Calculated properties

| compound | space group | case | functional | remark | result | observed |
|---|---|---|---|---|---|---|
| low cristobalite (SiO2) | - | uniaxial strain ∥ [110]: +2%, transverse dimensions constant | DFT-PBE | - | mean distance to the nearest neighbour 1.635 Å; shortest distance from Si to its first shell of neighbours 1.635 Å; longest distance from Si to its first shell of neighbours 1.636 Å | - |
| Ti2TaMoAl12 | P4/mmm | - | DFT-PBEsol | - | density 4.712 g/cm³; mean distance to the nearest neighbour 2.689 Å; lattice constant a 3.803 Å; lattice constant c 16.98 Å; mean distance from the Ta site to its 12 nearest neighbours 2.809 Å | - |
| ScAg2Mg | Fm-3m | - | DFT-PBEsol | - | density of states within about 0.2 eV of the Fermi level 0.665 states/eV per atom; mean Fermi velocity 5.262 10⁵ m/s | - |
| Hf2WMoN4 | C2/m | - | PET-OMat-S (machine-learned potential) | without LO-TO splitting | top optical phonon 544 cm⁻¹ | - |
| PtPdS4 | - | nanosheet, under an in-plane biaxial strain of -1.5% | rev-vdW-DF2 | doubtful | hole mass (harmonic mean over directions) 2.308 m_e | - |
| Ti3GeO4 | Imm2 | - | DFT-PBEsol | - | calculated band gap 0.00 eV | - |
| Ga6PAs5 | P3m1 | - | GFN1-xTB (tight binding) | - | lowest optical phonon at the zone centre (negative if imaginary) 33.22 cm⁻¹ | - |
| MgCu4S5 | I-4 | - | DFT (LDA) | - | density of states within about 0.2 eV of the Fermi level 0.725 states/eV per atom | - |
| rock-salt CaO | Fm-3m | - | DFT-PBEsol | - | volume 13.5 Å³ per atom | volume 13.92 Å³/atom (298 K, diffraction) |
| L12 PdFe3 | - | ferromagnetic (111) sheets with alternating magnetization | DFT-PBE | - | density of states within about 0.4 eV of the Fermi level 1.610 states/eV per atom; largest spin moment on one atom 2.426 μB; energy relative to the ferromagnetic start 187.4 meV per Fe atom | - |
| SrTaNb2O6 | Amm2 | - | DFT (LDA) | - | longest distance from Nb to its first shell of neighbours 2.166 Å | - |
| SnCdZn4O6 | R3 | - | WC | - | calculated band gap 1.51 eV | - |
| SbSeBr | Pnma | - | GW (G₀W₀@PBE) | doubtful: the step to a band edge, which was taken from another method's bands, may not hold here | calculated smallest direct gap 2.104 eV | - |
| K3RbF4 | Cmmm | - | PET-MAD-S 1.6 (machine-learned potential) | - | bulk modulus 34 GPa | - |
| Zr2MoN3 | P-3m1 | +1% biaxial strain in the (0001) plane | DFT-PBEsol | - | strain normal to the (0001) plane -1.200 % | - |
| Ge3As4 | I-43d | (001)-plane biaxial strain: +1.6% | DFT-PBEsol | - | lowest optical phonon at the zone centre (negative if imaginary) 39.26 cm⁻¹ | - |
| WMo2CrN4 | P3m1 | under uniaxial strain of -3% in the [0001] direction | DFT-PBEsol | - | density of states within about 0.2 eV of the Fermi level 0.506 states/eV per atom; energy relative to the unstrained cell 20.19 meV/atom; uniaxial stress, positive in tension -22.64 GPa | - |
| Al2PAs | C2 | - | DFT-PBE | - | static permittivity 11.0 | - |
| TaMoNbWN4 | Pmm2 | shear strain of +1.5% between the [100] and [010] directions | DFT-PBEsol | - | density of states within about 0.2 eV of the Fermi level 0.397 states/eV per atom | - |
| AlP | P63mc | on the lattice of AlAs | RPBE+D3 | - | lowest optical phonon at the zone centre (negative if imaginary) 116.5 cm⁻¹ | - |
| Ba2YNbO6 | P4/mmm | - | DFT-PBE | - | volume 15.6 Å³ per atom | Ba2YNbO6 (Fm-3m): volume 14.99 Å³/atom (diffraction) |
| TaNbTe4 | P-6m2 | +2% biaxial strain in the (0001) plane, other dimensions held | DFT (LDA) | - | calculated band gap 0.00 eV | - |
| InSb | P4/mmm | - | DFT-PBE | - | density of states within about 0.2 eV of the Fermi level 0.544 states/eV per atom; mean Fermi velocity 10.79 10⁵ m/s | - |
| LuGa3O6 | Cm | - | MACE-MPA-0 (machine-learned potential) | - | energy of formation -2.40 eV per atom | - |
| Ca2WMoO8 | C2 | under uniaxial strain of -3.6% in the [010] direction | DFT-PBE | - | lattice constant a 11.49 Å; lattice constant b 6.326 Å; lattice constant c 5.029 Å; density 4.811 g/cm³; mean distance to the nearest neighbour 1.913 Å; shortest distance from W to its first shell of neighbours 1.810 Å | - |
| SrPbRu2O6 | I-42m | - | DFT-PBEsol | - | energy of formation -1.46 eV per atom | - |
| rock-salt MgS | Fm-3m | 5 GPa | PBEsol+D3(BJ)-ATM | - | static permittivity 11.7 | MgS (rock salt, Fm-3m) at ambient pressure: static permittivity 11 |
| Mn2VSbTe5 | - | nanosheet, under an in-plane biaxial strain of +1% | DFT-PBEsol | - | mean distance to the nearest neighbour 2.820 Å; height between the outermost atoms 13.31 Å; shortest distance from Sb to its first shell of neighbours 2.938 Å; longest distance from Sb to its first shell of neighbours 3.158 Å | - |
| SnGeBi2Te5 | R3m | - | AM05 | doubtful: the gap is so narrow that the bands may be inverted | mean electron mass 0.18 electron masses | - |
| Cd4Mn2Se3Te3 | Pm | - | PET-OMat-S+D3(BJ) (machine-learned potential) | - | energy of formation -0.36 eV per atom | - |
| rhombohedral LaAlO3 | - | under uniaxial strain of +0.8% in the [1-100] direction | DFT (LDA) | - | lattice constant a 5.335 Å; lattice constant c 12.95 Å; density 6.718 g/cm³; mean distance to the nearest neighbour 2.003 Å; shortest distance from La to its first shell of neighbours 2.481 Å; longest distance from La to its first shell of neighbours 2.857 Å | unstrained LaAlO3 (perovskite, R-3c): density 6.532 g/cm³ (from unit-cell volume); unstrained LaAlO3 (rhombohedral perovskite, R-3c): a = 3.791 Å (pseudocubic cell) |
| LuAuPF | R3m | - | PET-MAD-S 1.6 (machine-learned potential) | - | energy of formation -1.79 eV per atom | - |